Simulation summary

We ran PET-OMat-S (machine-learned potential) on half-Heusler MgLiP (space group F-43m) ([110] axis strained uniaxially by -0.5%) and found that its E_strained − E_unstrained is 0.146 meV per atom and its uniaxial stress σ (positive in tension) is -0.519 GPa.
When In2Co (space group C2/c) is calculated with PET-OMat-S (machine-learned potential), the ΔH_f is 0.0 eV per atom.
When a 2D form of PtSnSe4 is calculated with GGA-PBEsol, the conduction band minimum below the vacuum level is 4.7 eV.
When ZrVWC2 (space group R3m) (-1.2% biaxial strain in the (0001) plane) is calculated with GGA-PBEsol, the lattice constant a is 3.055 Å, the c-axis lattice parameter is 21.93 Å, the theoretical density is 9.837 g/cm3, the nearest-neighbor distance averaged over all atoms is 2.116 Å, the distance from zirconium to the closest atom in its first coordination shell is 2.222 Å and the longest Zr bond length in the first coordination shell is 2.222 Å.
We ran GGA-PBE on rock-salt ZrN (space group Fm-3m) and found that its atomic volume is 12 Å³ per atom. As measured, it has a volume of 11.99 Å³/atom (diffraction).
When molybdenum (Mo) (at 20 GPa) is calculated with LDA, the mean density of states in a window of roughly ±0.2 eV centred on E_F is 0.597 states/eV per atom, the Fermi velocity averaged over the Fermi surface is 8.658 10⁵ m/s, the orientationally averaged unscreened plasma frequency is 9.768 eV and the ρ_0λ averaged over transport directions is 5.193 10⁻¹⁶ Ω m². Measurements on Mo (Im-3m) find a product of resistivity and mean free path of 7.7 10⁻¹⁶ Ω m² (film, 295 K, by Fuchs' model, Fuchs-Sondheimer fit of resistivity against thickness). Measurements on Mo (Im-3m) at ambient pressure find a plasma energy of 7.5 eV.
When NiCo3Si8 (space group Pmmm) (+3% isotropic strain within the (001) plane) is calculated with r²SCAN (remark: doubtful: the average over energy may be far from the value at the Fermi level itself, and can even change the other way), the mean density of states in a window of roughly ±0.4 eV centred on E_F is 0.262 states/eV per atom.
When Zn2CdMgS4 (space group Amm2) (+3.6% equibiaxial strain in (010), other strain components zero) is calculated with WC, the electron band mass is 0.16 m_0.